Simulation summary

Sr₈GaAl₁₁O₂₄Se₂ (space group P4̄); r2SCAN; E_form: -3.2 eV atom⁻¹
n = 2 Ruddlesden–Popper Sr₃Ti₂O₇; r2SCAN+rVV10; E_form: -3.5 eV atom⁻¹
Zr2N2S (space group P63/mmc); QSGW with the vertex; QP energy gap at the vertex-corrected QSGW level: 1.78 eV; vertex-corrected QSGW direct band gap: 2.96 eV [experimental value: Zr2N2S (P63/mmc): optical gap 2.9 eV (film, nanostructure, 99 nm, ellipsometry)]
Sc₄V₂O₉ (space group P3̄c1); r2SCAN; elongation ratio of the Wulff shape: 1; flatness of the crystal's equilibrium form: 1.02; surface area fraction of the dominant form on the equilibrium crystal shape: 53 %; average surface energy γ_avg of the Wulff particle: 1.36 J/m2; E_f of a 5 nm nanoparticle: -3.278 eV atom⁻¹
SrEr2O4 (space group Pnma); r2SCAN; elastic shear modulus: 74 GPa; elastic modulus: 188 GPa
LuPtP (112̄2) surface (space group P6̄m2); r2SCAN; work function Φ: 4.1 eV
InGaN₂ (space group I4̄2d); HSE06; net magnetization: 0.0 μB/atom
Hf₆C₅ (space group C2/m), Br at an interstitial site (Brᵢ); r2SCAN; single-atom bromine binding energy in the host: -1.10 eV; volume occupied by a single inserted Br atom: 15.7 Å³; Δμ_tot of the cell upon incorporation of a single Br atom: 0.00 μB